Pb (Fm-3m) was studied in PBEsol, where its cell parameter a equals 4.934 Å. As measured, it has a = 4.949 Å (293 K).
Within r²SCAN, CaAg (Cmcm) (axes a < c < b) is found to have a cell parameter a of 4.091 Å, a b-axis length of 11.306 Å and a unit cell dimension c of 4.633 Å. When it is measured, a = 4.052, b = 11.447, c = 4.644 Å (single crystal, single-crystal X-ray diffraction, on the paper's own axes).
perovskite-type LaInO3 (stress-free, space group Pnma, pseudocubic axes a ≤ b ≤ c) was studied in LDA (remark: this method missed its lab check), where its a-axis lattice constant equals 4.064 Å, its cell length b equals 4.083 Å, its cell length c equals 4.083 Å and its volume per f.u. equals 67.70 Å^3.
Pt2CuIn (P4/mmm) was studied in PBEsol, where its cell parameter a equals 4.0095 Å and its unit cell dimension c equals 3.7749 Å.
Within LDA, rutile TiO2 with 2 Y for Ti and 1 O vacancy in 8 formula units (lowest arrangement found, (110) film at -2% biaxial strain, space group P1, the ideal rutile cell's axes a ≤ b) (remark: not checked against measurements; for one orientation of the dopants) is found to have an a-axis lattice constant of 4.707 Å, a cell length b of 4.735 Å, a cell length c of 3.043 Å, a volume per f.u. of 33.56 Å^3 and a maximum lattice angle deviation from 90° of 8.3 degrees.
hexagonal close-packed Tl was studied in PBEsol, where its cell parameter a equals 3.468 Å and its unit cell dimension c equals 5.494 Å. As measured, it has a = 3.46 Å (hex).
Li2AuSn (F-43m) was studied in r²SCAN, where its cell parameter a equals 6.478 Å. In experiments on it, a = 6.438 Å (diffraction).
a (110)-oriented rock-salt MgO/BeO superlattice (5 and 1 cation planes in turn, stress-free, space group Pm, pseudocubic axes a ≤ b) was studied in PBEsol (remark: not checked against measurements), where its a-axis lattice constant equals 4.164 Å, its cell length b equals 4.164 Å, its cell length c equals 4.237 Å, its volume per f.u. equals 18.36 Å^3 and its maximum lattice angle deviation from 90° equals 1.0 degrees.